First-principles data

Task: estimate the r2SCAN result for Zr$_{3}$GeN (Cmcm).
Answer: elongation ratio of the Wulff shape 1.18, equilibrium crystal shape (ECS) flatness 1.03, dominant facet family's share of the equilibrium crystal shape (ECS) area 46 %, average surface energy of the equilibrium crystal shape 1.872 J/m2, energy of formation of a 5 nm nanocrystal -1.047 eV atom⁻¹ and sphericity (Wulff construction) 0.92

Task: estimate the r2SCAN+rVV10 result for ordered Cd$_{0.25}$Zn$_{0.75}$S (P$\bar{4}$3m).
Answer: mean atomic volume 20.7 A^3/atom

Task: estimate the r2SCAN result for Pb$_{7}$GaTi$_{8}$O$_{24}$ (P4mm).
Answer: G-modulus 43 GPa and Young's modulus E 108 GPa

Q: What does HSE06 give for orthorhombic LaInO$_{3}$ (Pnma)?
A: The formation energy per atom is -2.60 eV atom⁻¹.

Q: What does HSE06 give for β-NaVO$_{3}$?
A: The calculated VBM–CBM gap is 4.65 eV.
When NaVO3 (C2/c) is measured, the band gap is 3.1 eV (powder, 295 K, diffuse reflectance).

Q: What does r2SCAN+rVV10 give for the (11$\bar{2}$0) face of NaMo$_{3}$Te$_{3}$ (P6$_{3}$/m)?
A: The surface formation energy is 0.33 J/m2.

Task: estimate the r2SCAN result for the (110) face of YGaN$_{2}$ (Pmc2$_{1}$).
Answer: electron affinity (semilocal DFT) 2.11 eV and VBM depth below vacuum (semi-local functional) 3.69 eV

Task: estimate the r2SCAN, against HSE06's band edges result for Pb at the Zr position (Pb$_{\mathrm{Zr}}$) in orthorhombic Zr$_{3}$N$_{4}$.
Answer: donor ionization energy 1.77 eV, acceptor level above the VBM 1.66 eV and deepest defect energy level (above the VBM or below the CBM, whichever is closer) 0.33 eV

Task: estimate the RPBE result for the (11$\bar{2}$3) face of CuSiPSe (R3m).
Answer: surface formation energy 0.28 J/m2

Q: What does r2SCAN give for the (01-12) surface of CdInAsTe (R3m)?
A: The surface formation energy is 0.53 J/m2.

Task: estimate the r2SCAN+rVV10 result for Ca2Bi (I4/mmm).
Answer: formation energy per atom -0.94 eV atom⁻¹

Task: estimate the r2SCAN result for LaNiZn (P$\bar{6}$2m) (spin polarisation off).
Answer: mean atomic volume 19.7 A^3/atom